With r2SCAN meta-GGA, we obtain for rhombohedral Li2IrF (R-3m) a net magnetization of 0.00 μB/atom. With r2SCAN+rVV10, we obtain for trigonal La2SbBr2 (P-3m1) a calculated energy gap of 0.00 eV. With HSE06 hybrid DFT, we obtain for rhombohedral ZnCN2 (R-3m) a calculated energy gap of 3.48 eV. When ZnCN2 (I-42d) is measured, the band gap is 4.32 eV (indirect gap). With r2SCAN, harmonic, we obtain for Cs2ZrSeCl4 (P4mm) a r2SCAN wavenumber of the lowest Γ-point optical phonon (negative when imaginary) of 36 cm⁻¹, a highest optical phonon frequency at the Gamma point calculated with r2SCAN without LO/TO splitting of 282 cm⁻¹, an ω_min at cell-doubling q-points (r2SCAN, negative if imaginary) of 16 cm⁻¹, a phonon ω_min (r2SCAN, negative if imaginary, else 0) of 0 cm⁻¹, a phonon cutoff frequency from r2SCAN of 315 cm⁻¹ and a ⟨ωph⟩ (r2SCAN) of 121 cm⁻¹. With r2SCAN+rVV10, for the best-conducting or the mean polarisation, we obtain for tetragonal YBiSe (P4/nmm) (wavelength: 633, thickness: 10) a lowest plasmon energy (best-conducting or mean polarization) of 16.47 eV. Calculations on trigonal CaTe2Br (P-3m1) with r2SCAN+rVV10 yield a D_calc of 4.83 g/cm^3, a formation energy with respect to competing phases of 120 meV/atom and a cohesive energy of 3.40 eV per atom. Calculations on LiNbO3-type LiTaO3 with DD-r2SCANH with spin-orbit coupling yield an energy by which the lowest direct gap exceeds the band gap with the DD-r2SCANH functional of 0.02 eV. With r2SCAN+rVV10, we obtain for cubic CuBC4N4 (P-43m) a wavenumber of the softest optical phonon of 76 cm⁻¹, a highest Γ-point phonon frequency including LO–TO splitting of 2317 cm⁻¹ and a combined spectral width of the hyperbolic regions of 0 cm⁻¹. Calculations on orthorhombic LiMgVO4 (Imma) with HSE06 hybrid DFT yield a calculated energy gap of 4.91 eV. Experimentally, LiMgVO4 (Cmcm) has a band gap of 3.43 eV (powder, UV-Vis diffuse reflectance). With r2SCAN+rVV10, we obtain for tetragonal Li2BiInTe4 (I-42m) a static εr of 18.5. With r2SCAN meta-GGA, we obtain for rhombohedral MgNb2W2O12 (R3) a static εr of 115.8. Calculations on NaZnP (P-6m2) with mBJ yield a calculated Eg^dir − Eg (mBJ) of 0.59 eV. With r2SCAN+rVV10, we obtain for rhombohedral Ca3Sn4Te7 (R3) an average electron effective mass of 0.35 m_0. With r2SCAN+rVV10, we obtain for tetragonal Na4BaBi2Te (P4/mmm) an atomic volume of 33.4 A^3/atom. With HSE06 hybrid DFT, we obtain for gamma-NH4Br (P4/nmm) a calculated minimum direct energy gap of 5.57 eV. Calculations on trigonal Pb3Zn17S17 (P3m1) with r2SCAN meta-GGA yield a net magnetization of 0.00 μB/atom.